HSE12 run on strontium lead telluride SrPb2Te3 (space group P-3m1, No. 164) finished: lowest zone-center optical phonon frequency (negative if imaginary) = 37.41 cm⁻¹
GW (G0W0 from PBE) run on ordered SrTe0.75S0.25 (space group Pm-3m, No. 221) finished: calculated band gap E_g = 2.84 eV
r2SCAN+rVV10 run on 1T-TaTe2 (space group P-3m1) finished: volume per atom = 27.4 A^3/atom; vs experiment: TaTe2 (C2/m): volume 26.32 Å³/atom (diffraction)
PBEsol+DMFT run on Ru-Ir compound Ru7Ir (space group I4/mmm, No. 139) finished: max. long-lived d moment (PM state) = 0.126 μ_B, max. instantaneous d moment = 1.591 μ_B, quasiparticle mass renormalisation = 1.187